DFT results

compound  space group  functional  remark  result  experiment
Sb4Se3 (10-17)  R-3m  r²SCAN+rVV10  -  γ_surf 0.47 J/m^2  -
Ti6CrCo5  Cmmm  r2SCAN  -  formation enthalpy -0.32 eV/atom  -
tetragonal scheelite BiVO4  I41/a  r2SCAN  -  atomic volume 12.7 Å³/atom  BiVO4 (Pbcn): volume = 13.51 Å³/atom (diffraction)
Hf2NbIn  P4/mmm  r2SCAN  -  shear modulus μ 49 GPa; modulus of elasticity in tension 129 GPa  -
Dy2Te4SO14 (010)  P-1  r²SCAN+rVV10  4f levels left out  electron affinity (semilocal DFT) 3.63 eV; semilocal ionization energy 7.63 eV  -
Tl2TeS3  Pnma  r²SCAN+rVV10  -  formation enthalpy -0.29 eV/atom  -
MgNiGe (101)  Pnma  r2SCAN  -  r2SCAN E_ads(CH4, molecular) -0.09 eV  -
Ca2Co2Br  P63/mmc  r2SCAN  -  formation enthalpy -0.67 eV/atom  -
AgZn2GaS4 (102)  I-42m  r2SCAN  -  γ_surf 0.50 J/m^2  -
Y5Sn4  Pnma  r2SCAN  -  mass per unit volume 5.97 g/cc; decomposition energy (negative if stable) -11 meV atom⁻¹; atomization energy per atom 4.63 eV/atom; density of states at the Fermi energy 0.47 per eV per atom  -
La24ZrTi11O60  Pm  r2SCAN  -  atomic volume 15.6 Å³/atom  -
triclinic bismuth tantalate  -  DD-RSH-CAM with spin-orbit coupling  -  computed VBM–CBM gap 4.44 eV  band gap = 3.06 eV (powder, UV-vis diffuse reflectance)